DFT results

Compound; Symmetry; Case; Method; Remark; Result; experiment
hexagonal perovskite Ba5Nb4O15; -; -; r2SCANh; -; total (electronic + ionic) dielectric constant 71.1; static permittivity 38.4 (polycrystal, microwave TE011 resonance)
CaMgZnAs2; P3m1; temperature: 300, mass of: Ca, mass: 24.3; Boltzmann equation in r2SCAN, with Ca's mass set to 24.3; -; "Tr(κ_ph)/3 at T = 300 K from the phonon Boltzmann equation at the r2SCAN level, with one atomic species assigned a different mass 4.29 W/(m·K); largest principal value of the r2SCAN BTE lattice thermal conductivity tensor at 300 K with the mass of one element artificially altered 4.77 W/(m·K); lattice thermal conductivity along the least conductive direction at 300 K (BTE, r2SCAN, one element's atomic mass modified) 3.32 W/(m·K); lattice thermal conductivity anisotropy κ_max/κ_min at 300 K with one element's mass changed (BTE, r2SCAN) 1.44; isotopically pure average lattice thermal conductivity at 300 K (r2SCAN, BTE, one element's mass changed) 4.36 W/(m·K); average phonon linewidth-to-frequency ratio at 300 K from the r2SCAN Boltzmann transport equation with the mass of one element modified 1.50 %"; -
orthorhombic ScInS3; Cmc21, No. 36; -; HSE06+D3; -; magnetic moment per atom 0.00 Bohr magnetons per atom; -
hexagonal La3AgSnSe7; P63, No. 173; -; HSE06 hybrid DFT; -; theoretical electronic band gap 2.22 eV; -
Gd2Cl3; C2/m; -; r2SCAN meta-GGA; -; theoretical electronic band gap 0.70 eV; band gap 0.85 eV (from slope of log resistivity vs 1/T, resistivity versus temperature)
hexagonal YPd2Al3(20-21) surface; P6/mmm, No. 191; -; r2SCAN meta-GGA; -; E_surf 1.61 J m-2; -
tetragonal Fe4CoAl; P4/mmm, No. 123; -; r2SCAN meta-GGA; -; "crystal density 7.21 g/cm³; energy relative to competing phases 74 meV per atom; atomization energy per atom 4.63 eV atom⁻¹; electronic density of states at the Fermi level N(E_F) 0.59 per eV per atom"; -
orthorhombic PbZrO4; Cmmm, No. 65; -; HSE06 hybrid DFT; -; theoretical electronic band gap 2.52 eV; -
tetragonal YZr4N4; I4/m, No. 87; -; r2SCAN meta-GGA; -; "r2SCAN resistivity of a square wire of width 8 nm at 300 K, including any spin-orbit correction 39.2 uOhm cm; Drude momentum relaxation time of electrons at 300 K in r2SCAN, with any spin-orbit coupling correction included 8.8 fs; phonon contribution to the resistivity at 77 K from Ziman's formula with the r2SCAN functional and any spin-orbit coupling (SOC) correction 2.53 uOhm cm; plasma frequency (r2SCAN, with any SOC correction) 4.13 eV; r2SCAN phonon-limited temperature coefficient of resistivity α at 300 K with any correction for spin-orbit coupling 0.445 % per K; resistivity anisotropy ρ_max/ρ_min (r2SCAN, with any spin-orbit correction) 1.49"; -
cubic Ca3Cu4Zn4(100) surface; I-43m, No. 217; -; r2SCAN meta-GGA; -; E_surf 1.13 J m-2; -
α-WC; -; -; r2SCAN meta-GGA; -; heat of formation -0.17 eV atom⁻¹; formation enthalpy -40.1 kJ/mol, or -0.208 eV per atom (at 298 K, by combustion calorimetry)
monoclinic Cu2CdGeTe2Se2; C2, No. 5; -; r2SCAN meta-GGA; -; phonon thermal conductivity κ_ph in the direction where it is highest, from the Boltzmann equation with r2SCAN at 300 K 4.23 W/(m·K); -
orthorhombic Ga2VO4; Imma, No. 74; -; r2SCAN+U; -; mean atomic volume 10.4 Å³ per atom; -
HfMnAs; Pnma; -; r2SCAN+DMFT at 600 K with a fixed double counting; -; "relative resistivity variation (assumed scattering rate 1/τ → 0.1/τ) 1 %; paramagnetic PF (DMFT, 600 K) 0.1 μW/(cm K²); κ_e(600 K) from paramagnetic DMFT 6.5 W/(m·K)"; -
tetragonal La2UTc2; P4/mbm, No. 127; -; Meep, on r2SCAN+rVV10; -; "dense-line contrast of the mask 91.9 %; mask-induced best-focus difference between two pitches 13.2 nm"; -
Sc9Al3N2; P-3m1; -; r2SCAN, from the optical spectrum; -; Drude plasma frequency 2.20 eV; -
orthorhombic Sc5Sb4Te; Immm, No. 71; -; r2SCAN+rVV10; -; "a-axis plasma frequency 3.01 eV; Drude plasma frequency for E ∥ b 3.27 eV; c-axis plasma energy ħω_p 2.79 eV; largest plasma energy ħω_p along any direction 3.27 eV"; -
tetragonal BaTbCuO2(BO3); P4bm, No. 100; -; r2SCAN+U; -; "MFP above which phonons contribute half of κ_L at 300 K from the Boltzmann transport equation with r²SCAN+U 14.7 nm; four-phonon contribution to the total scattering rate of heat-carrying phonons at 300 K (BTE, r2SCAN+U) 12.0 %"; -
rhombohedral Th3Pd2Al7; R-3m, No. 166; -; r2SCAN meta-GGA; -; heat of formation -0.69 eV atom⁻¹; -
orthorhombic In2Mo3O12; -; -; r2SCANh; -; mean atomic volume 18.4 Å³ per atom; -
trigonal ScMg2Rh3; P-3m1, No. 164; -; r2SCAN meta-GGA; -; "r2SCAN resistivity of a square wire of width 8 nm at 300 K, including any spin-orbit correction 17.7 uOhm cm; Drude momentum relaxation time of electrons at 300 K in r2SCAN, with any spin-orbit coupling correction included 31.4 fs; phonon contribution to the resistivity at 77 K from Ziman's formula with the r2SCAN functional and any spin-orbit coupling (SOC) correction 0.66 uOhm cm; plasma frequency (r2SCAN, with any SOC correction) 6.04 eV; r2SCAN phonon-limited temperature coefficient of resistivity α at 300 K with any correction for spin-orbit coupling 0.364 % per K; ratio of the largest to the smallest principal resistivity 1.05"; -
triclinic Ca2V2O7; P-1, No. 2; -; HSE06 hybrid DFT; -; magnetic moment per atom 0.00 Bohr magnetons per atom; -
monoclinic KTi(HPO4)(PO4); Pc, No. 7; temperature: 300; r2SCAN+U; -; "phonon thermal conductivity κ_ph in the direction where it is highest, from the Boltzmann equation with r2SCAN+U at 300 K 1.61 W/(m·K); orientation-averaged κ_ph at 300 K with all elements monoisotopic (Boltzmann transport, r2SCAN with a Hubbard U correction) 1.09 W/(m·K); four-phonon contribution to the total scattering rate of heat-carrying phonons at 300 K (BTE, r2SCAN+U) 27.0 %; MFP above which phonons contribute half of κ_L at 300 K from the Boltzmann transport equation with r²SCAN+U 1.1 nm; BTE-calculated LTC along the a axis at 300 K using r2SCAN+U 1.46 W/(m·K); lattice thermal conductivity along the b axis at 300 K (BTE, r2SCAN+U) 0.70 W/(m·K)"; -
cubic Ru2VSi; Fm-3m, No. 225; -; r2SCAN meta-GGA; the magnetic order is undecided; "largest site-resolved magnetic moment 0.94 Bohr magnetons; volume magnetization μ_0M 0.00 T; modulus of the electron spin polarization P(E_F) 0.00 %; energy of the lowest non-ferromagnetic order relative to the ferromagnetic state -3 meV per magnetic atom"; -
TaVB3; Cmcm; (131) surface; r2SCAN meta-GGA; -; WF 4.56 eV; -
monoclinic Ca3TeO6; P21/c, No. 14; -; r2SCAN+rVV10; -; theoretical electronic band gap 4.38 eV; -
cubic Ba2ZnTeO6; Fm-3m, No. 225; -; Meep, on r2SCAN with the gap of HSE06; -; efficiency of one zone of a flat lens at a wavelength of 532 nm 29.1 %; -
cubic CaAcHg2; Fm-3m, No. 225; -; r2SCAN+rVV10; -; mean atomic volume 29.4 Å³ per atom; -
trigonal Li2CeAs2; P-3m1, No. 164; temperature: 300, mass of: Li, mass: 35.0; Boltzmann equation in r2SCAN, with Li's mass set to 35; -; "share of κ_lat due to interband phonon tunnelling at 300 K (r2SCAN, Boltzmann equation, mass substitution on one element) 1.49 %; four-phonon scattering fraction for heat-carrying modes at 300 K from the Boltzmann transport equation with r2SCAN and an altered atomic mass for one element 11.2 %; mean free path Λ_50 at which the normalized cumulative κ_lat reaches 0.5 (r²SCAN BTE, one element's mass modified, T = 300 K) 24.7 nm; BTE-calculated LTC along the a axis at 300 K using r2SCAN with one element assigned a different mass 7.23 W/(m·K); κ_L along b at 300 K (r2SCAN, phonon BTE, modified mass for one element) 7.23 W/(m·K); r²SCAN Boltzmann transport lattice thermal conductivity κ_lat along c at 300 K with an artificial mass for one element 4.52 W/(m·K)"; -
PbSb2O6-type CaSb2O6; P-31m, No. 162; -; DD-r2SCANH with spin-orbit coupling; -; theoretical electronic band gap 6.34 eV; band gap 3.6 eV (layered structure)
CePt2Au3; Imm2; -; r2SCAN meta-GGA; -; mean atomic volume 19.2 Å³ per atom; -
monoclinic Rb2Mn3O4; C2/c, No. 15; -; r2SCAN meta-GGA; -; "largest site-resolved magnetic moment 3.83 Bohr magnetons; volume magnetization μ_0M 0.00 T; energy of the lowest non-ferromagnetic order relative to the ferromagnetic state -201 meV per magnetic atom"; -